Calculated properties

According to PET-OMAD-S (machine-learned potential), a sheet of HgSiCSe (+3% biaxial strain in its plane) (remark: without LO-TO splitting) has a maximum zone-center phonon frequency (no LO-TO splitting) of 783 1/cm. At the PBE0@PBE level, BN in P63/mmc (started as NiAs type) shows a computed energy gap of 3.3 eV. Measurements on BN (hexagonal, P63/mmc) find a band gap of 6.4 eV (approximate). At the LDA level, ordered Sn0.0625Ge0.9375 in P3m1 shows a cell volume per atom of 22 Å³/atom. At the PBE+U level, Sr4VOsO8 in Cmmm shows a largest local magnetic moment (spin contribution) of 1.200 μ_B. At the PBEsol level, Pd2Au in Cmcm shows an a of 3.932 Å, a unit cell dimension b of 11.87 Å, a lattice constant c of 3.940 Å, a mass per unit volume of 14.80 g/cm3, an avg. NN distance rNN of 2.775 Å and a shortest Au nearest-neighbour distance of 2.772 Å. According to r2SCAN, barium titanium lead oxide (Ba2TiPbO6) in Amm2 (+3% biaxial strain in the (001) plane) has an a of 8.404 Å, a unit cell dimension b of 6.129 Å, a lattice constant c of 5.898 Å, a mass per unit volume of 6.840 g/cm3, an avg. NN distance rNN of 2.139 Å and a shortest Ba nearest-neighbour distance of 2.796 Å. At the r2SCAN level, hafnium titanium niobium nitride (HfTi3NbN5) in R3m (+1% biaxial strain in the (0001) plane, other dimensions held) shows an electronic DOS in a window of about ±0.2 eV centered on the Fermi energy of 0.415 states/eV per atom. At the PBE level, ZrTi3Si3Ge in Pm (+3.6% biaxial strain in the (001) plane) shows an electronic DOS in a window of about ±0.2 eV centered on the Fermi energy of 0.401 states/eV per atom. At the MEAM (force field) level, tetrataenite (FeNi) (+1% biaxial strain in the (110) plane) shows a cell volume per atom of 12 Å³/atom. As measured, unstrained FeNi (P4/mmm) has a volume of 11.49 Å³/atom (diffraction). According to LDA, ordered Sn0.5Ge0.5O2 in Cmmm (+4.5% uniaxial strain along [100]) (remark: without LO-TO splitting) has a maximum zone-center phonon frequency (no LO-TO splitting) of 768 1/cm. According to PBEsol, Fe2Li2CS in P4mm has a cell volume per atom of 11 Å³/atom. At the HSE06@PBE level, ordered GaTe0.25Se0.75 in P3m1 (+1.5% uniaxial strain along [1-100]) shows a computed energy gap of 0.9 eV. At the TPSS level, ordered NbAs0.5P0.5 in Imm2 (+0.5% uniaxial strain along [100]) (remark: doubtful) shows an electronic DOS in a window of about ±0.2 eV centered on the Fermi energy of 0.174 states/eV per atom. According to LDA, TaNaSO2 in P4/mmm (-1% biaxial strain in the (110) plane) has a strain-induced change in total energy of 2.800 meV per atom and a mean in-plane stress σ∥ (positive = tensile) of -2.839 GPa. At the PBEsol level, SnSi2Ge3 in I-4m2 (remark: without LO-TO splitting) shows a maximum zone-center phonon frequency (no LO-TO splitting) of 381 1/cm. At the PBE+D3(BJ) level, ordered In0.75Ga0.25Se in P3m1 shows a cell volume per atom of 28 Å³/atom.